Simulation summary

| formula | space group | case | lab value | functional | result |
|---|---|---|---|---|---|
| niobium(IV) oxide | I41/a, no. 88 | - | NbO2 (distorted rutile (low-temperature tetragonal), I41/a): band gap = 0.57 eV (film, 20 nm, FTIR reflectance and transmittance) | PBE0@PBE | calculated bandgap energy 1.66 eV |
| Ga2AlScO6 | Cm, no. 8 | - | - | DFT (r2SCAN) | calculated direct gap Eg,dir 3.796 eV |
| Ti2TaW3 | P3m1 | - | - | EAM (force field) | atomic volume 16.9 Å³/atom |
| AgSbSeTe | P3m1, no. 156 | +2% biaxial strain in the (0001) plane, other dimensions held | - | DFT (PBE) | average nearest-neighbour interatomic distance 2.998 Å; shortest Se–X distance (X in the first shell) 2.980 Å; d_max from Se to its first coordination shell 2.988 Å |